rock-salt SrO (space group Fm-3m) was studied in PBEsol, where its volume equals 16.9 Å³ per atom. As measured, it has a volume of 17.19 Å³/atom (298 K, diffraction).